Simulation summary

According to PET-OMat-S (machine-learned potential), orthorhombic Zn$_2$InNO$_2$ in Cmc2$_1$ has a modulus of rigidity (Hill average) of 44.95 GPa, a Young's modulus (Voigt–Reuss–Hill average) of 119.9 GPa, a VRH Poisson's ratio of 0.334, a longitudinal sound speed in the polycrystalline material of 5.518 km/s, a transverse elastic wave velocity in the polycrystal of 2.756 km/s and a Θ$_D$ (elastic) of 385.3 K.
According to r²SCAN, tetragonal zinc indium telluride in P$\bar{4}$2m has a density ρ of 5.565 g cm⁻³, a mean NN distance of 2.715 Å, an a-axis lattice constant of 6.236 Å, a cell parameter along the c axis of 6.180 Å and an average distance from the In site to its 4 nearest neighbors of 2.817 Å. In experiments on ZnIn2Te4 (defect chalcopyrite, I-4), the density is 5.83 g/cm³.
At the DFT-LDA level, cubic Sr$_4$H$_5$F$_3$ in P$\bar{4}$3m shows a static dielectric constant κ of 8.0.
At the r2SCAN+D3(BJ) level, SnS2 in R-3m (+1.6% biaxial strain in the (0001) plane) shows a calculated bandgap energy of 1.51 eV. Experimentally, unstrained SnS2 (P-3m1) has a band gap of 2.28 eV (single crystal, XPS and inverse photoemission).
According to HSE, rhombohedral In$_5$Al$_2$As$_4$P$_3$ in R3m ([1$\bar{1}$00], [0001] shear strain component = +4.5%) (remark: without LO-TO splitting) has a highest Γ-point phonon frequency of 438 cm-1.
According to r²SCAN, TiPdB in P-3m1 has an electronic density of states near the Fermi level (within about 0.2 eV) of 0.369 states/eV per atom, an intraband plasma frequency ω$_p$ (isotropic average) of 5.119 eV, an in-plane Drude plasma frequency of 6.130 eV, a ħω_p,c of 1.854 eV, a bulk resistivity × MFP, directional mean of 11.27 10⁻¹⁶ Ω m² and a resistivity–mean free path product in the basal plane of 7.892 10⁻¹⁶ Ω m².
At the SevenNet-0 (machine-learned potential) level, hexagonal MoNiAl in P$\bar{6}$m2 shows a stiffness matrix element C44 of 57.99 GPa, a VRH Poisson's ratio of 0.359, a longitudinal sound speed in the polycrystalline material of 6.443 km/s, a transverse elastic wave velocity in the polycrystal of 3.021 km/s and a Θ$_D$ (elastic) of 422.1 K.
At the HSE level, RbCsIn2Se4 in P-6m2 shows a calculated min. direct gap of 2.096 eV.